Computed values

formula  space group  system  functional  result  experiment
monoclinic GaSbSe$_3$  #9  -  DFT (PBE)  density 4.848 g/cm³; mean distance to the nearest neighbour 2.489 Å; lattice constant a 11.19 Å; lattice constant b 7.543 Å; lattice constant c 7.295 Å; β of the conventional cell 107.6 °  -
tetragonal Cs$_2$SnPbCl$_6$  #123  periodic 2/2 multilayer  DFT (PBEsol)  density 3.854 g/cm³; mean distance to the nearest neighbour 3.005 Å; lattice constant a 5.577 Å; lattice constant c 22.29 Å; mean distance from Sn to its 6 nearest neighbours 2.776 Å; mean distance from Pb to its 6 nearest neighbours 2.800 Å  -
orthorhombic Na$_2$GeO$_3$  #36  -  DFT-LDA  density 3.494 g/cm³; mean distance to the nearest neighbour 1.908 Å; lattice constant a 10.74 Å; lattice constant b 6.154 Å; lattice constant c 4.793 Å; mean distance from Ge to its 4 nearest neighbours 1.765 Å  density 3.31 g/cm³ (295 K), a = 10.85, b = 6.21, c = 4.91 Å (diffraction, on the paper's own axes)
Fe4MnPtPd2  Pmmm  1 + 1 superlattice  DFT (PBEsol)  density 11.14 g/cm³; mean distance to the nearest neighbour 2.563 Å; lattice constant a 2.653 Å; lattice constant b 3.619 Å; lattice constant c 10.65 Å; mean distance from Pt to its 12 nearest neighbours 2.652 Å  -